DFT results

## ZnS (P63mc), +1.6% biaxial strain in the (0001) plane
DFT (r2SCAN) results
cell length a: 3.871 Å
lattice constant c: 49.32 Å
crystallographic density D_x: 4.045 g cm⁻³
mean nearest-neighbour distance: 2.337 Å
min. Zn–1NN distance: 2.337 Å
longest Zn bond length in the first coordination shell: 2.358 Å
experimental value: unstrained ZnS (16-layer polytype, P63mc): a = 3.82, c = 50.08 Å (diffraction); unstrained ZnS (wurtzite, P63mc): density = 4.1 g/cm³ (300 K)

## ZnSiSb2 (P3m1), +2.4% uniaxial strain along [0001]
DFT-LDA results
N(E) within ~0.2 eV of E_F: 0.287 states/eV per atom
E_strained − E_unstrained: 4.662 meV/atom
stress along the uniaxial loading direction (positive for tension): 2.243 GPa

## MgTe3 (P-421m)
DFT (r2SCAN) results
remark: doubtful
orientationally averaged effective hole mass (harmonic average): 0.361 mₑ

## BiIn2GaSe6 (R3, No. 146)
BLYP results
remark: doubtful: it includes the strain energy of another functional's geometry
formation enthalpy: -0.3 eV per atom

## Zr3TiNb2N6 (Pm, No. 6)
PET-OMAD-S (machine-learned potential) results
remark: without LO-TO splitting
ω_max(Γ): 611 cm⁻¹

## HfZrN2O (Cm, No. 8), +1.5% (010) biaxial strain
DFT-LDA results
orientationally averaged effective hole mass (harmonic average): 0.927 mₑ

## Pt10HgPbSi2 (Pmmm), -1.5% biaxial strain in the (100) plane, other dimensions held
DFT (PBEsol) results
calculated band-gap energy: 0.0 eV

## AlB5N6 (P-6m2, No. 187)
hybrid DFT (HSE06) results
calculated lowest direct band-gap energy E_dir: 4.039 eV

## double perovskite Ba2YNbO6, +1% (111) biaxial strain
rev-vdW-DF2 results
remark: doubtful: the result may have an error that comes from the set-up or the analysis
orientationally averaged effective hole mass (harmonic average): 1.419 mₑ

## ordered In1.5Ga0.5O3 (R3, No. 146), +1.5% [11-20]/[0001] shear strain
DFT (PBE) results
mean nearest-neighbour distance: 2.075 Å
min. Ga–1NN distance: 1.993 Å
longest Ga bond length in the first coordination shell: 2.136 Å

## Ti4NbN5 (R-3m, No. 166), with the lattice vectors of Hf4NbN5
SCAN results
calculated band-gap energy: 0.0 eV

## GeGa2Te4 (R-3m)
optB86b-vdW results
N(E) within ~0.2 eV of E_F: 0.407 states/eV per atom